DFT results

SiGe (space group P-3m1), +2.4% uniaxial strain along [0001] / PBEsol / elastic modulus C<sub>44</sub> 41.85 GPa / total energy per atom referenced to zero strain 6.602 meV atom⁻¹ / applied uniaxial stress (σ > 0 for tension) 4.172 GPa / VRH Poisson's ratio 0.215 / v<sub>L</sub> (polycrystal) 6.106 km s⁻¹ / v<sub>t</sub> (polycrystal) 3.678 km s⁻¹
lanthanum fluoride sulfide (LaSF) (space group P4/nmm) / PBEsol (remark: without LO-TO splitting) / highest optical phonon frequency at Γ 334 cm⁻¹
fcc calcium metal, under 2 GPa pressure / PBE / average DOS within approximately ±0.2 eV of the Fermi level 1.123 states/eV per atom / average Fermi velocity 3.417 10⁵ m/s / direction-averaged Drude plasma frequency 3.859 eV / direction-averaged ρλ 11.82 10⁻¹⁶ Ω m²
ordered Ge<sub>0.25</sub>Si<sub>0.75</sub> (space group Fmm2) / RPBE / atomic volume 22.9 A^3/atom
C<sub>2</sub>Cs<sub>2</sub>Pd (space group P-3m1) / PBEsol / atomic volume 28.4 A^3/atom; vs measured: volume 29.02 Å³/atom (diffraction)
ZB indium(III) phosphide, +1.5% biaxial strain in (111), no Poisson relaxation / HSE06@PBE / calculated E<sub>g</sub> 1.10 eV; vs measured: unstrained InP (F-43m): band gap 1.42 eV
antifluorite disodium sulfide (space group Fm-3m) / PBEsol / cell length a 6.509 Å / density 1.879 g/cm³ / mean nearest-neighbour (NN) spacing 2.819 Å / average distance between S and its 8 nearest neighbours 2.819 Å; vs measured: a = 6.547 Å (anti-fluorite), density 1.856 g/cm³ (293 K)
ordered K<sub>0.75</sub>Na<sub>0.25</sub>Cl (space group Pm-3m) / PBEsol / v<sub>t</sub> (polycrystal) 2.298 km s⁻¹ / Debye temperature from elastic wave velocities 249.4 K
antiperovskite AlCSc<sub>3</sub> (space group Pm-3m) / LDA / atomic volume 17.3 A^3/atom
hexagonal close-packed rhenium, (0001) plane strained biaxially by -1.2% / revPBE / calculated E<sub>g</sub> 0.00 eV; vs measured: unstrained Re (P63/mmc): band gap 0 eV (a metal, no gap)
ordered ZnSe<sub>0.25</sub>S<sub>0.75</sub> (space group P-43m) / PBEsol / atomic volume 20.0 A^3/atom
ordered Ta<sub>0.5</sub>Nb<sub>0.5</sub>Al<sub>3</sub> (space group Cmmm) / PBE / atomic volume 16.0 A^3/atom